Calculated properties

Ac2P3N7 (space group C2/c) by DFT (r2SCAN) => field gradient Vzz (Ac) 23.5 ×10²¹ V/m², field gradient's asymmetry (Ac) 0.15
orthorhombic CsZnScSe3 (space group Cmcm) by r2SCAN+rVV10 => mean Bader charge (Cs) 0.81 e, mean Bader charge (Zn) 0.73 e, mean Bader charge (Sc) 1.82 e, mean Bader charge (Se) -1.12 e
cubic Tl4CaCd3F12 (space group Im-3m) by DFT (r2SCAN) => electrons per atom (filled shells, F 2p) 5.7, band centre from the valence band top (filled shells, F 2p) -2.11 eV
MgAg4 (space group Immm) by DFT (r2SCAN) => resistivity times mean free path along worst axis 10.2 ×10⁻¹⁶ Ω m²
orthorhombic Ca3Pd2Al9 (space group Immm) by DFT (r2SCAN) => mean Bader basin volume (Ca) 13.7 Å³, mean Bader basin volume (Pd) 27.5 Å³, mean Bader basin volume (Al) 19.3 Å³
rhombohedral Sc4P3 (space group R-3m) by DFT (r2SCAN) => states at the Fermi level 0.31 per eV per atom
rhombohedral Na3Pt10Si5 (space group R32) by DFT (r2SCAN) => energy of formation -0.7 eV/atom
tetragonal Ca4Ag3Bi8 (space group P-4m2) by r2SCAN+rVV10 => resistivity times mean free path along worst axis 35.1 ×10⁻¹⁶ Ω m²
monoclinic Mn2Al9 (space group P2_1/c) by DFT (r2SCAN) => elastic constant (C46) -14.7 GPa
tetragonal Rh3GaAl2 (space group P4/mmm) by DFT (r2SCAN) => elastic constant (C11) 338 GPa, elastic constant (C12) 155 GPa, elastic constant (C13) 154 GPa, elastic constant (C33) 340 GPa, elastic constant (C44) 111 GPa, elastic constant (C66) 112 GPa
Na2LiMnCl6 (space group P1) by r2SCAN+U => hole mass (at 12° from [01−1]) 1.5 m_e, hole mass (at 12° from [1−1−1]) 5.8 m_e, hole mass (at 14° from a) 9.0 m_e
NaLi2PaS4 (space group P2/m) by DFT (r2SCAN) => hole mass (at 15° from [10−1]) 0.90 m_e, hole mass (at 12° from [101]) 1.7 m_e, hole mass (along b) 2.5 m_e
cubic Ba3GeO5 (space group P-43m) by DFT (r2SCAN) => electrons per atom (filled shells, O 2p) 5.3, band centre from the valence band top (filled shells, O 2p) -2.30 eV
tetragonal Ti2CoNiIr2Al2 (space group P-4m2) by DFT (r2SCAN) => shear modulus 85.8 GPa, Young's modulus 226 GPa, Poisson ratio 0.32, density 10 g/cm³, hydrostatic bulk modulus 210 GPa, universal anisotropy index 1.3
monoclinic La2Cu3Ga2 (space group C2/m) by DFT (r2SCAN) => interband ε2 (3 eV) 8.6, interband ε2 (5 eV) 7.8
orthorhombic Mg3PdAu (space group Cmcm) by DFT (r2SCAN) => mean Bader charge (Mg) 1.52 e, mean Bader charge (Pd) -2.14 e, mean Bader charge (Au) -2.43 e
tetragonal HfNi9Ge2 (space group P4/mmm) by DFT (r2SCAN) => quadrupole coupling size (Ge) 1.06 MHz, highest NQR line (Ge) 0.177 MHz
AgScSnS3 (space group Pnma) by DFT (r2SCAN) => volume 22 Å³/atom
triclinic C19H14O3 (space group P-1) by r2SCAN+rVV10 => volume 10 Å³/atom
orthorhombic (NH4)4(CO3)(HCO3)2·H2O (space group Fmm2) by r2SCAN+rVV10 => energy above hull 0.0 meV/atom, cohesive energy 4.09 eV/atom, density 1.58 g/cm³
AuSn2Bi (space group Cmcm), 119Sn Mössbauer spectrum by r2SCAN+rVV10 => mean isomer shift against CaSnO3 or SnO2 2.43 mm/s
orthorhombic In2Te (space group Cmcm) by r2SCAN+rVV10 => bulk modulus 35 GPa
MgTa2O6 (space group Pmn21) by r2SCAN + spin-orbit coupling => r2SCAN gap with the coupling 3.57 eV; vs experimental value: MgTa2O6 (P42/mnm): band gap 4.28 eV (absorption edge in optical transmission)
Hf2Mn (space group Fd-3m) by DFT (r2SCAN) => states at Fermi level with spin-orbit coupling 0.70 per eV per atom, cohesive energy with spin-orbit coupling 5.16 eV/atom